Simulation summary

With DFT-r2SCAN, we obtain for a (11-1)-oriented YAl31Sb16P16 surface (C2, No. 5) a surface energy σ of 0.8 J/m^2. Calculations on Y2O2(O2) (C2/m, No. 12) with DFT-r2SCAN yield a shear modulus of elasticity of 48 GPa and a modulus of elasticity of 131 GPa. With r²SCAN+rVV10, we obtain for a (102)-oriented Al4SnSb2Te surface (I-42m, No. 121) an IP of 5.0 eV. With the study of a defect in DD-RSH-CAM (with r²SCAN's lattice and size correction), we obtain for F on O's site in B-Ta2O5 (C2/c) a depth of the defect donor level below the conduction band edge (DD-RSH-CAM functional) of 0.70 eV and a min(E_T − E_V, E_C − E_T) for the deepest defect level in DD-RSH-CAM of 0.70 eV. Calculations on a (100)-oriented PrSbO4 surface (P2_1/c, No. 14) with r²SCAN+rVV10 (remark: about 1.2 eV more on a face of like energy; 4f levels left out) yield an EA (semi-local DFT) of 3.08 eV and an ionization potential (semilocal DFT) of 6.15 eV. Calculations on ordered Bi2Te0.5S2.5 (P2_1/m, No. 11) with r²SCAN+rVV10 yield a formation energy per atom of -0.4 eV per atom. Calculations on TiSnO4 (P-42_1m, No. 113) with DFT-HSE06 yield a calculated min. direct gap of 3.49 eV and a calculated fundamental gap including spin–orbit effects of 3.49 eV. Calculations on interstitial N (N_i) in SrLaGa4 (P6/mmm, No. 191) with DFT-r2SCAN yield a binding energy E_b of one inserted N atom of 0.40 eV and a relaxation volume Ω_rel of an interstitial nitrogen atom of 2.9 Å3. Calculations on YScO3 (Ibca, No. 73) with DFT-r2SCAN yield an energy of the self-trapped hole level above the valence band maximum of 1.72 eV and an E_ST(h⁺) of 0.611 eV. With DFT-r2SCAN, we obtain for Cd31FeO16Te16 (C2, No. 5) a crystal density of 6.42 g/cm³, an energy above the lowest-energy combination of other phases of 138 meV atom⁻¹ and a cohesive energy (E_coh) of 2.65 eV per atom. In experiments on Os (P63/mmc), the work function is 4.84 eV (experimental value quoted from Kawano's 2008 review). Calculations on a (111)-oriented Os surface (Fm-3m, No. 225) with DFT-r2SCAN yield a work function φ of 5.3 eV. Calculations on KCu2NbS4 (Ama2, No. 40) with DFT-r2SCAN yield a self-trapping energy E_ST for electrons of 0.07 eV and a self-trapped electron level depth of 0.34 eV. With DFT-r2SCAN, we obtain for Hf2CoP (P21/m) a cell volume per atom of 16 Å³/atom. With r²SCAN+rVV10, we obtain for Sm2TlTe (R-3m, No. 166) a crystal density of 8.56 g/cm³ and a DOS(E_F) of 0.45 per eV per atom. With DFT-r2SCAN, we obtain for a (20-1)-oriented monoclinic In2Ge2O7 surface a surface energy σ of 1.1 J/m^2. When Sr2SnO4 (Cmce) is measured, the optical gap is 4.6 eV (roughly, at an unstated temperature, by optical absorption). Calculations on Sr2SnO4 (Pbam, No. 55) with DFT-HSE06 yield a calculated min. direct gap of 4.27 eV and a calculated fundamental gap including spin–orbit effects of 4.18 eV.